{"formula": "Mn2FePtNi4", "sg": "Cmmm", "xc": "PBEsol", "remark": "doubtful: it relaxed to a cell whose proportions differ from the given one's by over 8%", "E_f [eV/atom]": -0.05}
{"formula": "perovskite GdNiO3", "sg": "Pnma", "xc": "r2SCAN", "DOS near EF (about ±0.4 eV) [states/eV per atom]": 0.126, "electron spin polarization in an energy window around EF [%]": 98.19, "largest local spin magnetic moment μ_spin [Bohr magnetons]": 6.922}
{"formula": "Cd5STe4", "sg": "Imm2", "xc": "mBEEF", "calculated energy band gap [eV]": 1.01}
{"formula": "CsK3V4N8", "sg": "P-4m2", "xc": "r2SCAN", "volume per atom [Å³ per atom]": 17.5}
{"formula": "Sr2AgPdNi7Au", "sg": "P-6m2", "xc": "r2SCAN", "net magnetization [μ_B/atom]": 0.32}
{"formula": "RbAg3Te2", "sg": "C2/m", "case": "(1 1 0) facet, 4.3 Å thick film", "xc": "HISS+SOC", "calculated lowest direct bandgap [eV]": 2.887}
{"formula": "Pd6Cu5Ge", "sg": "Cmmm", "xc": "PBEsol", "volume per atom [Å³ per atom]": 13.1}
{"formula": "CoCuSnBi", "sg": "P3m1", "case": "neutral copper vacancy (V_Cu), 36 atoms/cell", "xc": "EV93", "DOS near EF (about ±0.4 eV) [states/eV per atom]": 0.668}
{"formula": "GeSiC", "sg": "I-4m2", "case": "substitutional gallium on the silicon site (Ga_Si), 1 in every 10 substituted", "xc": "r2SCAN+SOC", "remark": "doubtful: it includes the strain energy of another functional's geometry", "ΔE_sub [eV]": -0.45}
{"formula": "MgCu2SiSe4", "sg": "I-42m", "case": "(1 0 0) facet, 11.3 Å thick film", "xc": "PET-OMat-S (machine-learned potential)", "surface energy γ [J/m2]": 0.63}
{"formula": "Ag4SnSe5", "sg": "I4/m", "case": "(0 0 1) facet, 5.5 Å thick film", "xc": "LDA", "remark": "doubtful: it includes the strain energy of another functional's geometry", "surface energy γ [J/m2]": 0.52}
{"formula": "Ga3AlN2Sb2", "sg": "P1", "case": "neutral gallium vacancy (V_Ga) (site 1 of 6), relative to the pure elements, supercell of 32 atoms", "xc": "r2SCAN", "remark": "doubtful", "defect formation enthalpy ΔHf [eV]": 0.81}
{"formula": "BaCu2Se2", "sg": "Pnma", "xc": "PET-OMAD-S (machine-learned potential)", "volume per atom [Å³ per atom]": 20.8, "lab value": "volume = 21.78 Å³/atom (diffraction)"}
{"formula": "La6PSb5", "sg": "C2/m", "case": "(0 1 0) facet, 13.5 Å thick film", "xc": "PBEsol", "work function φ [eV]": 3.75}
{"formula": "CaTiO3", "sg": "Imma", "xc": "PBE0", "calculated largest energy gap near the Fermi level [eV]": 4.508, "calculated ε(lowest unoccupied) − ε(highest occupied) [eV]": 4.508, "lab value": "CaTiO3 (Pnma): band gap = 3.4 eV (n-type)"}
{"formula": "Rh2AuIn", "sg": "P4/mmm", "case": "neutral rhodium vacancy (V_Rh), 32 atoms/cell", "xc": "mBEEF", "DOS near EF (about ±0.4 eV) [states/eV per atom]": 0.771}
{"formula": "Ti4AlSb", "case": "(110) thin film, thickness ≈ 10 Å, indices referred to the ordered cell", "xc": "HISS", "work function φ [eV]": 2.84}
{"formula": "Fe2Pd8Sb", "sg": "C2/m", "case": "(110) surface, 7.6 Å film", "xc": "r2SCAN", "surface energy γ [J/m2]": 1.65}
{"formula": "Rb2IrO2F4", "sg": "C2/m", "case": "(1 1 0) facet, 20.7 Å thick film", "xc": "LDA", "DOS near EF (about ±0.2 eV) [states/eV per atom]": 0.563, "electron spin polarization in an energy window around EF [%]": 96.64, "largest local spin magnetic moment μ_spin [Bohr magnetons]": 0.398}
{"formula": "Sc6As2S", "sg": "C2/m", "xc": "PET-OMAD-S (machine-learned potential)", "Voigt–Reuss–Hill shear modulus [GPa]": 46.25, "Young's modulus E in the Hill approximation [GPa]": 116.0, "Poisson's ratio (Voigt–Reuss–Hill average)": 0.254, "aggregate compressional wave velocity VP [km s⁻¹]": 5.761, "vt (polycrystal) [km s⁻¹]": 3.308, "Debye temperature (elastic) [K]": 404.9}
{"formula": "PtS2", "sg": "Pbca", "xc": "vdW-DF-cx", "calculated energy band gap [eV]": 1.01, "lab value": "PtS2 (P-3m1): band gap = 0.95 eV (layer-type structure)"}
{"formula": "FeCo2", "sg": "C2/m", "xc": "PET-OMat-S (machine-learned potential)", "E_f [eV/atom]": 0.00}
{"formula": "La4Ti3O12", "sg": "R-3", "case": "substitutional yttrium on the lanthanum site (Y_La) (6-fold site), 1 in every 12 substituted", "xc": "r2SCANh", "calculated largest energy gap near the Fermi level [eV]": 4.308, "calculated ε(lowest unoccupied) − ε(highest occupied) [eV]": 4.308, "lab value": "undoped La4Ti3O12 (R-3): band gap = 3.9 eV (powder, diffuse reflectance)"}
{"formula": "RbLaSe2", "sg": "R-3m", "case": "(11-20) facet, 8.8 Å thick film", "xc": "r2SCAN", "electron affinity [eV]": 1.91}
{"formula": "La2ScPt4Al3", "sg": "P-4m2", "case": "neutral platinum vacancy (V_Pt) (site 1 of 3), relative to the pure elements, supercell of 30 atoms", "xc": "r2SCAN", "defect formation enthalpy ΔHf [eV]": 2.22}
{"formula": "La8P4SeS2", "sg": "C2/m", "xc": "HSEsol", "calculated energy band gap [eV]": 0.00}
{"formula": "Zr3Ti3NiSb2", "sg": "P31m", "case": "neutral titanium vacancy (V_Ti), 27 atoms/cell", "xc": "HSE06", "DOS near EF (about ±0.4 eV) [states/eV per atom]": 0.604}
{"formula": "In3AlP2SbAs", "sg": "Cm", "xc": "mBJ", "electron effective mass [m_e]": 0.12}
{"formula": "CoNi2Sb", "sg": "P4/mmm", "xc": "PBEsol", "bulk modulus [GPa]": 204}
{"formula": "Hf5In", "sg": "P4/mmm", "case": "substitutional zirconium on the hafnium site (Zr_Hf) (site 3 of 3), 1 in every 20 substituted", "xc": "PBEsol", "DOS near EF (about ±0.4 eV) [states/eV per atom]": 1.068}
{"formula": "ScInAl2N4", "sg": "Pmm2", "case": "neutral nitrogen vacancy (V_N) (site 1 of 4), relative to the pure elements, supercell of 32 atoms", "xc": "r2SCAN", "defect formation enthalpy ΔHf [eV]": 3.62}
{"formula": "Ti5ZnGa2", "sg": "I4/mmm", "case": "(1 0 0) facet, 7.9 Å thick film", "xc": "HISS", "remark": "doubtful: it includes the strain energy of another functional's geometry", "surface energy γ [J/m2]": 1.86}